Simulation summary

kagome Sn2Fe3 | PBE+D3 | vL: 4.83 km s⁻¹ | speed of sound (shear): 2.74 km s⁻¹ | Debye characteristic temperature: 361 K
Ba2ZnV2O8 (P21/c) | revTPSS | cell parameter a: 7.946 Å | b-axis length: 16.187 Å | c-axis lattice parameter: 6.175 Å | lattice angle β: 90.35 degrees
CaC2-type GdC2 | revPBE | cell parameter a: 3.769 Å | c-axis lattice parameter: 6.298 Å; vs experiment: a = 3.718, c = 6.275 Å (α, tetragonal CaC2 type)
bertrandite Be4Si2O9H2 | B3LYP | mean atomic volume: 9.2 Å3/atom; vs experiment: volume 8.94 Å³/atom (diffraction)
orthorhombic perovskite FeTbO3 | HSE06+D3 | mean atomic volume: 11.1 Å3/atom; vs experiment: volume 11.39 Å³/atom (diffraction)
LuSi (Cmcm) | AM05 | cell parameter a: 4.097 Å | b-axis length: 10.168 Å | c-axis lattice parameter: 3.722 Å; vs experiment: a = 4.15, c = 3.75 Å (on the paper's own axes)
rock-salt CdO | vdW-DF-cx | vL: 5.05 km s⁻¹ | speed of sound (shear): 2.45 km s⁻¹ | Debye characteristic temperature: 349 K; vs experiment: Debye temperature 255 K (NaCl type, 298 K, diffraction, X-ray Debye-Waller factors)
α-Li2O | r²SCAN | formation energy from the elements: -1.97 eV per atom; vs experiment: formation enthalpy -142.3 kcal/mol (298 K)
Pb7Bi4Se13 (C2/m) | revPBE+D3 (remark: D3 may have made this false) | mean atomic volume: 29.1 Å3/atom; vs experiment: volume 28.43 Å³/atom (100 K, diffraction)
rock-salt LiCl (#225) | B3LYP | TO phonon frequency at Γ: 134 cm^-1; vs experiment: zone-centre TO phonon 191 cm⁻¹ (infrared reflectivity oscillator fit)
barium manganese fluoride BaMnF4 (#36) | HSE | theoretical min. direct gap: 5.24 eV
AlH3 (R-3c) | HSE06+D3 | theoretical Eg: 3.91 eV; vs experiment: optical gap 3.72 eV (powder, UV-vis diffuse reflectance absorption edge)